DFT results

formula	symmetry	system	lab value	functional	remark	volume per atom [Å³ per atom]
gamma-Si3N4	Fd-3m, cubic	uniaxially strained by +1.6% along [001]	unstrained Si3N4 (P63/m): volume = 10.40 Å³/atom (295 K, diffraction)	r²SCAN	-	8
ordered Ba0.25Sr0.75HAs	Imm2, orthorhombic	-	-	rev-vdW-DF2	-	25
PtPd2MnO6	Cmmm, orthorhombic	under biaxial strain of +0.75% in the (001) plane	-	PBEsol	doubtful	11
BaAuSn3	I4mm	-	volume = 27.75 Å³/atom (293 K, diffraction)	vdW-DF3-opt2	-	29
SiP	R-3m, rhombohedral	at 1.5 GPa	SiP (Cmc21) at ambient pressure: volume = 20.64 Å³/atom (293 K, diffraction)	SevenNet-l3i5+D3(BJ) (machine-learned potential)	-	19
CaCsCl3	P4/mbm, tetragonal	-	-	r2SCAN+D4+SOC	-	31
wurtzite BeS	P63mc, hexagonal	-	-	MACE-MPA-0+D3(BJ) (machine-learned potential)	-	14
ordered Rb0.5K0.5LiSe	P4mm, tetragonal	-	-	TM	doubtful: the cell isn't fully relaxed	25
BaAs3	C2/m, monoclinic	-	-	vdW-DF3-opt2	-	28
Pd2Ta	Immm, orthorhombic	under biaxial strain of -1.5% in the (100) plane	unstrained Pd2Ta (Immm): volume = 15.36 Å³/atom (diffraction)	r²SCAN	-	15
ordered Pb2SnS1.5Se1.5	C2/m, monoclinic	-	-	MACE-MPA-0 (machine-learned potential)	-	28
ZrTiTe4Br4	C2	-	-	r2SCAN+D3(BJ)	-	30
FeEu2H6	Fm-3m, cubic	under biaxial strain of -0.5% in the (001) plane	-	N12	-	10
InRu2Y3	P4/mmm, tetragonal	under biaxial strain of +2% in the (110) plane	-	r²SCAN	-	22
MoZrSiGe	Pmm2, orthorhombic	-	-	r²SCAN	-	17
K6O2S	P-31m, trigonal	at 6 GPa	-	HSE06	-	23
PdCoGe4	R-3m, rhombohedral	under biaxial strain of -1% in the (0001) plane	-	HSE06	-	16
Cu3RhHf2	P4mm, tetragonal	-	-	PBEsol	-	15
GaTi3N2	P63/mmc, hexagonal	-	-	r²SCAN	-	12
MoCoN2	P63/mmc, hexagonal	-	-	SevenNet-0 (machine-learned potential)	-	10
Mo2OF8	C2/m, monoclinic	-	-	rVV10	-	15
ZrSe2	R-3m	-	-	rVV10	-	26
Ag3AuLa2	Pmm2, orthorhombic	-	-	HSE06	-	25
BaSeWO6	P3, trigonal	-	-	PET-OMAD-S+D3(BJ) (machine-learned potential)	-	15
ZnMg6S2Se5	R3m, rhombohedral	-	-	PBE0	-	25
CaPdNiP2	I-4m2	-	-	r²SCAN	-	15
CaMg2Au3	P4/mmm	-	-	r²SCAN	-	19
GaCu2Mg	Fm-3m, cubic	-	-	r²SCAN	-	14
Ti2CGe MAX phase	-	under biaxial strain of +1% in the (10-10) plane	-	HSE03	-	13
Ag3Pt	Pm-3m, cubic	-	-	r2SCAN+SOC	-	17
V2TiC2	R-3m, rhombohedral	-	-	TM	-	11
ordered MnFe2Al0.5In2.5	I4/mmm, tetragonal	-	-	PBEsol	-	15